DFT results

bare NiAl(110), surface Al atom (bonded to 6 Ni and 2 Al, and to 2 F of the adsorbate; 0.2 Å above the adsorbate-free surface's top heavy atom) beside reacted XeF2 (split into Xe (with no bond to the surface) and 2 × F (on Al)), coverage 1.08 per nm² by r2SCAN ΔSCF on r2SCAN+rVV10 geometries (remark: its lab check passed, but had no case like this; other products may be lower) => core-level Al 2p3/2 binding-energy shift (relative to the substrate's own line) 1.20 eV, initial-state part of the Al 2p3/2 shift (relative to the substrate's own line) 1.09 eV, final-state (screening) part of the Al 2p3/2 shift (relative to the substrate's own line) 0.11 eV
AlN with dual cation substitution by Mg (8.33%) and Hf (8.33%) in the layered-hexagonal (h-BN-type) phase, layers held planar, stress-free, Al₄₀Mg₄Hf₄N₄₈ SQS supercell, one configuration by HSE06 on r2SCAN+rVV10 geometries (remark: not checked against measurements) => energy relative to the wurtzite phase 143.9 meV per formula unit
amorphous In-Ga-Zn oxide (In:Ga:Zn = 4:2:3), O atom (bonded to 2 In and 1 Zn; 3.32 Å from the defect) at an O vacancy (charge +2; the missing O was bonded to 4 In; nearest metals In at 2.3 Å, In at 2.3 Å, In at 2.6 Å, In at 2.6 Å and In at 3.3 Å) by r²SCAN (remark: such values missed their lab check; a learned potential made the glass) => quadrupole coupling C_Q of ¹⁷O 5.80 MHz, field-gradient asymmetry η 0.13
CH₂CCH₂ adspecies on the Si termination of NiSi₂(111) by detailed balance with unit sticking on optB88-vdW//rev-vdW-DF2 (remark: the same calculation in rev-vdW-DF2 missed its lab check on binding energies) => log10 of the desorption rate constant in s⁻¹ (200 °C) -2.1, log10 of the desorption rate constant in s⁻¹ (300 °C) 1.4, log10 of the desorption rate constant in s⁻¹ (400 °C) 3.9
bare α-Al2O3(0001), etch step CH3F(g) → CH3 (on 1 O) + F (on 1 Al) (CH3F breaking its C-F bond), 1.37 nm² cell by r2SCAN+rVV10 (remark: not checked against measurements) => adsorption energy before reaction (negative if bound) -1.06 eV, reaction energy (from the separated reactants to the product) -1.93 eV
the gas-phase reaction Al(N(CH3)2)2Br → Al(N(CH3)2)(CH3N)Br + CH3 by a collision-limit estimate on CCSD(T)//PBE0-D3(BJ) with Lindemann falloff (remark: not checked against measurements) => log10 of an upper bound on the rate constant in s⁻¹ (300 °C, in 100 Pa of N2) -13.3
reaction of HfCl₄ with HCOOH to form Hf(HCOO)Cl₃ and HCl in the gas phase by transition-state theory with Eckart tunneling on r2SCAN-D4//ωB97X-D3(BJ) (remark: the same calculation in ωB97M-V missed its lab check on rates) => log10 of the rate constant in cm³ molecule⁻¹ s⁻¹ (100 °C, high-pressure limit) -14.9, log10 of the rate constant in cm³ molecule⁻¹ s⁻¹ (200 °C, high-pressure limit) -14.7, log10 of the rate constant in cm³ molecule⁻¹ s⁻¹ (300 °C, high-pressure limit) -14.4, log10 of the rate constant in cm³ molecule⁻¹ s⁻¹ (400 °C, high-pressure limit) -14.3
O vacancy holding one H in amorphous In-Ga oxide (In:Ga = 1:5), mean over sites, Fermi level at the conduction band minimum, against ½O₂ and ½H₂ by r²SCAN (remark: a learned potential made the glass; not checked against measurements) => formation energy (charge +1) 3.72 eV
reaction CH₃CF₂CH₃(g) → CH₃CF₂CH₂(g) + H(g), parent molecule: 2,2-difluoropropane by B2GP-PLYP-D3(BJ)//ωB97X-D3(BJ) (remark: not checked against measurements) => bond dissociation energy at 0 K 4.35 eV
orthorhombic perovskite NdScO₃ by HSE06 on r2SCAN+rVV10 geometries (remark: 4f levels left out) => calculated band gap 6.16 eV [measured: NdScO3 (Pnma): band gap = 5.52 eV (film, ellipsometry)]
wurtzite GaN with Fe on 8.33% of the cation sites, stress-free, one quasi-random Ga44Fe4N48 cell, single domain by r2SCAN+rVV10 => clamped-ion piezoelectric constant e33 -0.93 C/m², internal-strain part of the piezoelectric constant e33 1.71 C/m², clamped-ion elastic constant C33 455 GPa
reaction S₂Cl₂(g) → SSCl(g) + Cl(g), parent molecule: disulfur dichloride by PBE0-D3(BJ)//ωB97X-D3(BJ) (remark: not checked against measurements) => bond dissociation energy at 0 K 2.18 eV
amorphous indium-zinc oxide (1:3 In:Zn), O atom (neighbours In at 2.06 Å (which has 6 O), In at 2.07 Å (4 O), In at 2.25 Å (6 O); 2.73 Å from the defect) at an O vacancy (charge +1; the missing O was bonded to 1 In and 3 Zn; nearest metals In at 1.9 Å, Zn at 2.2 Å, Zn at 2.5 Å, Zn at 2.5 Å and In at 3.3 Å) by r²SCAN (remark: a learned potential made the glass; it may ionize in a larger cell; this form is never the stable one in HSE06) => net s spin on the atom (in its PAW sphere) 0.007 electrons, net p spin on the atom (in its PAW sphere) 0.041 electrons
reaction AsCl₂Br(g) → AsCl₂(g) + Br(g) by ωB97M-V//ωB97X-D3(BJ) (remark: not checked against measurements) => bond dissociation energy at 0 K 2.48 eV
α-quartz SiO₂, (C_O–Zr_Si) defect complex, charge state +2, C1 symmetry by RPBE at r2SCAN's lattice => bond length C-O (at the defect) 1.278 Å
e + ZnCl(OSiH₃) → SiH₃O + ZnCl+ + 2e (dissociative ionization, gas phase) by B2GP-PLYP-D3(BJ)//ωB97X-D3(BJ) (remark: not checked against measurements) => thermochemical threshold energy at 0 K 13.36 eV
amorphous InGaZnO₄, In atom (bonded to 6 O; to 5 O without the defect; 3.92 Å from the defect) at an O vacancy (charge +2; the missing O was bonded to 2 Ga and 1 Zn; nearest metals Ga at 2.1 Å, Zn at 2.2 Å, Ga at 2.6 Å, Zn at 3.0 Å and In at 3.2 Å) by HSE06 on r2SCAN geometries (remark: such values missed their lab check, which had only other elements; a learned potential made the glass) => quadrupole coupling C_Q of ¹¹⁵In 161 MHz
fragmentation of gaseous Se(NCO)₂ into Se(NCO) and NCO⁻ upon electron capture by PBE0-D3(BJ)//ωB97X-D3(BJ) (remark: not checked against measurements) => thermochemical threshold energy at 0 K -0.93 eV
H adatom on the mixed Ni/Si-terminated NiSi(111) surface, axes b < a < c, 1.3 H atoms/nm², most stable site by rev-vdW-DF2 => vibrational frequency of H in the fixed host (lowest of three modes) 544 cm⁻¹, vibrational frequency of H in the fixed host (middle of three modes) 565 cm⁻¹, vibrational frequency of H in the fixed host (highest of three modes) 2037 cm⁻¹
(Be, Si)-codoped w-AlN with Be on 16.7% and Si on 16.7% of cation sites, cell and ions relaxed to zero stress, one Al₃₂Be₈Si₈N₄₈ SQS cell, single ferroelectric domain by r²SCAN (remark: not checked against measurements) => elastic constant C11 398 GPa, elastic constant C12 123 GPa, elastic constant C13 101 GPa, elastic constant C33 388 GPa, elastic constant C44 126 GPa
extra F atom at an interstitial site in an Ru(0001)/a-HfO₂/Ru(0001) sandwich, electrode side of interface 1, 2.7 Å from the interface, 10.5×10¹³ /cm² by r²SCAN (remark: one site in one model; not checked against measurements) => formation energy at the electrode's Fermi level (against F2 molecules) 2.82 eV
Hf_In-H complex near the a-HfO₂/a-In₂O₃ interface, d_int = 3.0 Å (in a-In₂O₃, from interface #1) by HSE06 (remark: one site in one model; a metastable level; the glass itself may hold the carrier; this method missed its lab check) => transition level above valence band of amorphous In2O3 (+3/+2) 0.09 eV
the gas-phase dissociative electron attachment e⁻ + AlMe2(tBu) → AlMe(tBu)⁻ + CH3 by CCSD(T)//ωB97X-D3(BJ) (remark: not checked against measurements) => thermochemical threshold energy at 0 K 2.37 eV
amorphous In-Ga-Zn oxide (In:Ga:Zn = 3:1:2), In atom (bonded to 6 O; 3.82 Å from the defect) at interstitial H (charge -1; as H on metal; nearest metals Ga at 1.8 Å, In at 1.8 Å, Zn at 2.9 Å, In at 3.0 Å and In at 3.3 Å) by LAK on r2SCAN geometries (remark: such values missed their lab check, which had only other elements; a learned potential made the glass; usually not the lowest form at this charge) => quadrupole coupling C_Q of ¹¹⁵In 179 MHz
interstitial N in a stack of orthorhombic Hf0.5Zr0.5O2 between TiN(111) electrodes, 1.4 Å from the electrode's outer plane at interface 1, 6.3×10¹³ per cm² by r²SCAN (remark: one site in one model) => number of Bader electrons that the electrode gains from the defect -0.94, length of the N atom's shortest bond, to Ti 2.13 Å, Bader charge of the N atom -1.83 e
bare Cu(111), reaction RuCp2 → C10H9Ru* + H* (by C-H scission; RuCp2 = bis(cyclopentadienyl)ruthenium) at a full inhibitor layer of acetylacetone (enol) (bound by Hacac → C5H7O2* + ½ H2; 2.7 per nm²), less one molecule per cell,, 1.48 nm² cell, gas at 10 Pa by transition-state theory on optB88-vdW//r2SCAN+rVV10 (remark: not checked against measurements; the inhibitors move aside, over an unknown barrier; with estimated vibrations) => Arrhenius activation energy of the reaction from the adsorbed state (250 °C) 1.43 eV, log10 of the rate constant of the reaction from the adsorbed state in s⁻¹ (250 °C) -1.1, log10 of the reverse rate constant in s⁻¹ (250 °C) 4.7, log10 of the reaction probability per collision (250 °C) -7.7
OH-terminated m-ZrO₂(-111) (4.5 bridging OH nm⁻²), surface Zr atom (bonded to 6 O, and to O of the adsorbate; 1.6 Å below the adsorbate-free surface's top heavy atom; one of 2 alike) beside the adsorbed product of the step O-H* + MoO2Cl2 → O-MoO2Cl* + HCl, areal coverage of 0.75 per square nanometer by PBEsol ΔSCF on r2SCAN+rVV10 geometries (remark: its lab check passed, but had no case like this; its calibration, in a metal, may not carry over; the product may have lower forms; less sure for a transition metal in a compound) => core-level Zr 3d5/2 binding energy (from the vacuum level of the adsorbate-free surface, calibrated to one measured line) 185.83 eV
tetragonal (P42/nmc) HfO2 with Gd on 12.5% of the cation sites and Nb on 12.5% of the cation sites, stress-free, one quasi-random Hf24Gd4Nb4O64 cell by r2SCAN+rVV10 => mean Bader charge of Gd 2.23 e, mean Bader charge of Hf 2.74 e, mean Bader charge of Nb 2.84 e, mean Bader charge of O -1.34 e
N₂H₄* on NH-precovered Rh(111), 7.9 NH nm⁻², slab cell with a surface area of 1.01 nm² by rev-vdW-DF2 (remark: the layer rearranges into a higher form than its reference, and a lower one may exist) => shortest bond from adsorbate N to surface Rh 2.18 Å, longest N-H bond length within the adsorbate 1.03 Å, N-N bond length within the adsorbate 1.45 Å
substrate-free (100) film of beta-Ga₂O₃ (C2/m) made up of 6 cationic layers, Miller indices based on a 12.2 × 3.0 × 5.8 Å unit cell, relaxed in-plane lattice constants, areas taken before relaxation, unpassivated by r2SCAN+rVV10 (remark: the same calculation in HSE06 missed its lab check; the k-mesh can miss a band edge) => ionisation energy (from the bulk band edge, mean of both faces) 7.36 eV
β-Si₃N₄(0001) with a mixed termination of 6.0 NH₂ nm⁻² and 6.0 NH nm⁻², etch step (*N)2(*NH)Si(SH) + HF(g) + H2O(g) → (*N)2(*NH)SiF + H2O(g) + H2S(g) (HF replacing SH, with H2O as the proton's relay), A_cell = 1.50 nm² by r2SCAN+rVV10 (remark: a lower adsorbed state, with the proton already passed, may exist) => zero-point correction to the activation barrier (from the adsorbed state) -0.04 eV, zero-point correction to the co-adsorption energy of both molecules before reaction 0.19 eV
solid In(C14H26N3)(Me)2 (C14H26N3 has SMILES CC(C)(C)NCc1ccc(CNC(C)(C)C)[n-]1), molecular crystal, space group P-1, 2 formula units per primitive cell, hypothetical packing copied from the Al analogue by rev-vdW-DF2 (remark: this method missed its lab check on differences between like compounds; the real compound may be bridged, and far less volatile; this functional's sublimation energies depend on the pseudopotentials) => static sublimation energy (no vibrations) 144.6 kJ/mol, sublimation enthalpy at 298 K (estimated as the static energy minus 2RT) 139.7 kJ/mol, energy to separate the crystal into unrelaxed molecules 153.3 kJ/mol, energy change of a free molecule on relaxing from its shape in the crystal -8.7 kJ/mol